First-principles data

Au$_2$S (Pn$\bar{3}$m) | r2SCAN | V/N: 24.5 Å³ per atom; vs experiment: volume 21.09 Å³/atom (diffraction)
zinc-blende GaSb (F$\bar{4}$3m) | PBEsol | bulk modulus B$_0$: 52 GPa; vs experiment: bulk modulus 57.4 GPa (single crystal, 302 K, from single-crystal elastic constants)
Cd2SSe (P-4m2), +1% uniaxial strain along [001] | WC | electron effective mass: 0.07 m₀
B1 MgO, (001) in-plane biaxial strain of -0.5% | HSE06 | computed E$_g$^dir: 6.487 eV; vs experiment: unstrained MgO (Fm-3m): band gap 7.6 eV
BV$_2$ (P$\bar{3}$m1) | r2SCAN | ρ$_{0λ}$ within the basal plane: 7.417 10⁻¹⁶ Ω m² | product of resistivity and electron mean free path along the c direction: 16.04 10⁻¹⁶ Ω m²
Al$_2$PN (P$\bar{4}$m2) | PBE | minimum optical phonon frequency ω$_{min}$ at the Γ point (imaginary modes negative): 211.5 cm-1
AlRu$_3$ (Fm$\bar{3}$m) | LDA | magnetic moment: 0.00 μ_B/atom
cubic BaCl$_2$ | rSCAN | V/N: 32.7 Å³ per atom; vs experiment: volume 32.95 Å³/atom (diffraction)